r2SCAN predicts that BaAu4As2 (space group C2/m) has an a-axis length of 9.083 Å, a b-axis length of 6.744 Å, a unit-cell edge length c of 6.414 Å, a volumetric mass density of 10.31 g/cm³, an average nearest-neighbor distance ⟨dNN⟩ of 2.623 Å and a β angle of the conventional unit cell of 118.2 degrees.

r2SCAN gives BaSrSeTe (space group R3m) an a-axis length of 4.711 Å, a unit-cell edge length c of 23.20 Å, a volumetric mass density of 4.822 g/cm³, an average nearest-neighbor distance ⟨dNN⟩ of 3.277 Å and a smallest interatomic separation of 3.224 Å.

r2SCAN gives Fe2Te3Se (space group Pm) an a-axis length of 5.140 Å, a b-axis length of 3.817 Å and a unit-cell edge length c of 6.133 Å.

PBEsol gives LaFe (space group R3̄m) an a-axis length of 3.942 Å, a unit-cell edge length c of 21.26 Å, a volumetric mass density of 6.783 g/cm³, an average nearest-neighbor distance ⟨dNN⟩ of 2.613 Å and a smallest interatomic separation of 2.276 Å.

r2SCAN predicts that Mg substituting for Ti in Ti4Ir7Si6 (space group Im-3m) (1 in 8) has an a-axis length of 7.889 Å, a ⟨d⟩ from the doped site to its 12 NNs of 2.824 Å and a ΔV_atom/V_atom of 0.290 %.

r2SCAN gives BaCoS₂O₈ (space group C2/m) an a-axis length of 8.201 Å, a b-axis length of 5.233 Å, a unit-cell edge length c of 7.747 Å, a volumetric mass density of 3.893 g/cm³, an average nearest-neighbor distance ⟨dNN⟩ of 1.623 Å and a β angle of the conventional unit cell of 94.75 degrees.

r2SCAN predicts that N substituting for B in YB6 (space group Pm-3m) (1 in 48) has an a-axis length of 4.093 Å, a ⟨d⟩ from the doped site to its 5 NNs of 1.665 Å and a ΔV_atom/V_atom of 0.300 %.

PBEsol predicts that W substituting for Mo in Hf2MoFe3 (space group R-3m) (1 in 4) (remark: not the ground state) has an a-axis length of 5.049 Å, a unit-cell edge length c of 11.64 Å, a ⟨d⟩ from the doped site to its 6 NNs of 2.432 Å and a ΔV_atom/V_atom of 0.176 %.

PBEsol predicts that ScBN₂ (space group P3m1) has an a-axis length of 3.044 Å, a unit-cell edge length c of 4.980 Å, a volumetric mass density of 3.481 g/cm³, an average nearest-neighbor distance ⟨dNN⟩ of 1.688 Å and an average distance d_avg from Sc to the 4 nearest atoms of 2.008 Å.

r2SCAN gives Na at the Sc position in Sc₄C₃ (space group I4̄3d) (1 in 16) an a-axis length of 7.205 Å, a ⟨d⟩ from the doped site to its 3 NNs of 2.452 Å and a ΔV_atom/V_atom of 0.002 %.

r2SCAN gives Pd at the Ca position in CaCu₂O₃ (space group Pmmn) (1 in 8) an a-axis length of 4.078 Å, a b-axis length of 9.985 Å, a unit-cell edge length c of 3.530 Å, a ⟨d⟩ from the doped site to its 6 NNs of 2.240 Å and a ΔV_atom/V_atom of -1.487 %.

PBEsol predicts that BaHBr2 (space group P2/m) has an a-axis length of 5.361 Å, a b-axis length of 5.411 Å and a unit-cell edge length c of 7.630 Å.

HSE06 predicts that Zn at the Hg position in Sr₂HgO₂Br₂ (space group C2/m) (1 in 4) has an a-axis length of 11.88 Å, a b-axis length of 4.051 Å, a unit-cell edge length c of 8.066 Å, a ⟨d⟩ from the doped site to its 2 NNs of 1.798 Å and a ΔV_atom/V_atom of -1.554 %.

r2SCAN predicts that In at the Cd position (site 4 of 7) in Cd₇S₆Se (space group P1) (1 in 14) has an a-axis length of 4.209 Å, a b-axis length of 9.373 Å, a unit-cell edge length c of 10.26 Å, a ⟨d⟩ from the doped site to its 4 NNs of 2.576 Å and a ΔV_atom/V_atom of 1.209 %.

r2SCAN gives Ta at the Hf position in vacancy-ordered double perovskite rubidium hexachlorohafnate (space group Fm3̄m) (1 in 4) an a-axis length of 10.17 Å, a ⟨d⟩ from the doped site to its 6 NNs of 2.412 Å and a ΔV_atom/V_atom of -0.656 %.

r2SCAN gives TaNO (space group I4₁md) an a-axis length of 3.908 Å and a unit-cell edge length c of 10.28 Å.

r2SCAN predicts that Ta₄SnC₂P (space group P6̄m2) has an a-axis length of 3.271 Å, a unit-cell edge length c of 12.60 Å, a volumetric mass density of 12.77 g/cm³, an average nearest-neighbor distance ⟨dNN⟩ of 2.339 Å and a smallest interatomic separation of 2.178 Å.

PBEsol predicts that Sc₅MnCu₄ (space group P4/mmm) has an a-axis length of 3.174 Å, a unit-cell edge length c of 16.20 Å, a volumetric mass density of 5.432 g/cm³, an average nearest-neighbor distance ⟨dNN⟩ of 2.759 Å and a smallest interatomic separation of 2.730 Å.

r2SCAN gives Ta at the Cu position in 2H delafossite copper aluminum dioxide (12.5% Ta) an a-axis length of 2.843 Å, a unit-cell edge length c of 11.55 Å, a ⟨d⟩ from the doped site to its 2 NNs of 1.967 Å and a ΔV_atom/V_atom of 2.106 %.

r2SCAN+D3(BJ) gives In₃Ga₅Se₆S₂ (space group P3m1) an a-axis length of 3.805 Å and a unit-cell edge length c of 32.60 Å.

r2SCAN predicts that Ag at the Au position (next to 2 Au and 10 Cu) in Au₃Cu₁₃ (space group Amm2) (1 in 6) has an a-axis length of 7.272 Å, a b-axis length of 7.428 Å, a unit-cell edge length c of 7.504 Å, a ⟨d⟩ from the doped site to its 12 NNs of 2.655 Å and a ΔV_atom/V_atom of -0.167 %.

r2SCAN gives SrRu₂O₆ (space group P3̄1m) an a-axis length of 5.267 Å and a unit-cell edge length c of 5.109 Å. Experiment gives it a = 5.207, c = 5.222 Å (7.5 K, neutron powder diffraction).

r2SCAN predicts that Ti at the Ca position in CaYAu₂Ga₄ (space group Amm2) (1 in 4) has an a-axis length of 6.615 Å, a b-axis length of 4.447 Å, a unit-cell edge length c of 10.25 Å, a ⟨d⟩ from the doped site to its 17 NNs of 3.237 Å and a ΔV_atom/V_atom of -1.865 %.

r2SCAN predicts that vanadium at the W position in tungsten diarsenide (space group C2/m) (1 in 12) has an a-axis length of 9.078 Å, a b-axis length of 3.345 Å, a unit-cell edge length c of 7.683 Å, a ⟨d⟩ from the doped site to its 11 NNs of 2.781 Å and a ΔV_atom/V_atom of -0.489 %.

r2SCAN gives ordered In₀.₂₅Al₀.₇₅P (space group P4̄m2) an a-axis length of 3.945 Å and a unit-cell edge length c of 11.17 Å.

r2SCAN predicts that Te at the I position in Sr₄AuN₂I (space group R3̄m) (1 in 4) has an a-axis length of 3.960 Å, a unit-cell edge length c of 45.24 Å, a ⟨d⟩ from the doped site to its 6 NNs of 3.379 Å and a ΔV_atom/V_atom of -0.294 %.

r2SCAN predicts that Pd₃AuBi₆Sb₂ (space group R3̄) has an a-axis length of 9.445 Å, a unit-cell edge length c of 12.01 Å, a volumetric mass density of 10.81 g/cm³, an average nearest-neighbor distance ⟨dNN⟩ of 2.782 Å and a smallest interatomic separation of 2.775 Å.

r2SCAN predicts that Ag₂HgSnTe₄ (space group I4̄2m) has an a-axis length of 6.517 Å and a unit-cell edge length c of 12.85 Å.

r2SCAN gives ScInGaN₃ (space group C2) an a-axis length of 5.453 Å, a b-axis length of 9.639 Å and a unit-cell edge length c of 5.403 Å.

r2SCAN gives Ag substituting for Hg in SrHgAs2O7 (space group P-1) (1 in 4) an a-axis length of 5.767 Å, a b-axis length of 7.326 Å, a unit-cell edge length c of 7.539 Å, a ⟨d⟩ from the doped site to its 6 NNs of 2.338 Å and a ΔV_atom/V_atom of -0.713 %.

r2SCAN predicts that In at the Ta position in ferroelectric lithium metatantalate (1 in 8) has an a-axis length of 5.141 Å, a unit-cell edge length c of 14.00 Å, a ⟨d⟩ from the doped site to its 6 NNs of 2.121 Å and a ΔV_atom/V_atom of 1.648 %.

r2SCAN gives Zn substituting for In (11-fold site) in Cu2In3 (space group P-3m1) (1 in 18) an a-axis length of 4.493 Å, a unit-cell edge length c of 5.407 Å, a ⟨d⟩ from the doped site to its 11 NNs of 2.886 Å and a ΔV_atom/V_atom of -1.834 %.